DFT results

| Compound | Symmetry | System | expt. | Theory | Remark | Result |
|---|---|---|---|---|---|---|
| ordered InP0.5As0.5 | Pm | Pm ordered phase, 44% dissimilar pairs | - | TPSS | doubtful: it includes the strain energy of another functional's geometry | E_f -0.2 eV atom⁻¹ |
| silver chloride | P6_3mc | - | AgCl (Fm-3m): volume 21.33 Å³/atom (diffraction) | PBEsol+U | - | volume per atom 25 Å³ per atom |
| Sn5CdO6 | P4mm | - | - | PBEsol+D3(BJ) | - | computed band gap 0.0 eV |
| Hf2SnSrO6 | P4/mmm | - | - | LAK | - | computed band gap 3.6 eV |
| antiperovskite AlTi3C | - | - | - | SevenNet-l3i5 (machine-learned potential) | - | lowest zone-center optical phonon frequency (negative if imaginary) 179.2 cm⁻¹ |
| SbCrF7 | P2_1/m | - | - | DFT-r2SCAN | - | total magnetic moment per atom 0.0 Bohr magnetons per atom |
| copper sulfate | Pmn2_1 | - | CuSO4 (chalcocyanite, Pnma): density 3.902 g/cm³ (synthetic, from X-ray cell) | DFT-PBE | - | density 3.354 g/cm^3; mean NN distance 1.579 Å; cell length a 5.258 Å; lattice parameter b 6.105 Å; cell parameter along the c axis 4.922 Å; mean bond length between the Cu site and its 6 nearest neighbours 2.168 Å |
| NbPb2AlO6 | Pmm2 | - | - | DFT-PBEsol | - | computed lowest direct band-gap energy E_dir 1.407 eV |
| ordered W0.5Mo0.5Se2 | P-6m2 | (0001) plane strained biaxially by +1.6%, remaining dimensions unchanged | - | PBE+D3(BJ) | - | lowest zone-center optical phonon frequency (negative if imaginary) 26.05 cm⁻¹ |
| rocksalt hafnium carbide | - | - | - | DFT-PBE | without LO-TO splitting | top zone-centre optical mode 428 cm⁻¹ |
| ZrCu | Cm | +0.8% uniaxial strain parallel to [100] | - | DFT-PBEsol | - | volume per atom 17 Å³ per atom |
| ordered W0.25Mo0.75Te2 | Pm | - | - | PBE+D3(BJ) | - | minimum first-shell distance around Mo 2.701 Å; longest Mo–X distance (X = first-shell neighbor) 2.877 Å |